In experiments on OsAl2 (I4/mmm), a = 3.162, c = 8.302 Å. We ran DFT-LDA on OsAl2 (space group I4/mmm) and found that its lattice constant a is 3.134 Å and its c-axis lattice parameter is 8.234 Å.

When Ba(N3)2 (barium azide) (space group P2_1/m) is calculated with r²SCAN (remark: of the electrons alone, at long wavelengths), the linear birefringence is 0.309.

When NiS2 (Pa-3) is measured, the bulk modulus is 109 GPa (vaesite, linear P-V fit to 4 GPa, static compression). We ran r²SCAN on pyrite-type nickel disulfide and found that its bulk modulus is 94 GPa.

We ran HSEsol on K2PdSe10 (space group Pbam) and found that its formation enthalpy is -0.46 eV/atom.

We ran B3LYP on Tl3CuNb2Se12 (space group P2_1/c) (remark: it relaxed far from the starting structure) and found that its calculated Eg^dir is 2.29 eV.

Experimentally, LuH2 (Fm-3m) has a = 5.033 Å (cubic fluorite-type, powder). When fluorite-type lutetium dihydride (space group Fm-3m) is calculated with HSE, the lattice constant a is 5.026 Å.

Experimentally, CaSi2B2O8 (Pnma) has a refractive index of 1.633 (danburite, at 589 nm) and a size of the birefringence of 0.006 (danburite, single crystal, at 589 nm). We ran r²SCAN on danburite (CaSi2B2O8) (remark: of the electrons alone, at long wavelengths) and found that its refractive index (RI) is 1.64 and its linear birefringence is 0.00449.

Experimentally, CaSiN2 (Pbca) has a = 5.123, b = 10.207, c = 14.823 Å (150 K, diffraction, on the paper's own axes). We ran revPBE+D3 on CaSiN2 (space group Pbca) and found that its lattice constant a is 5.070 Å, its b is 10.105 Å and its c-axis lattice parameter is 14.820 Å.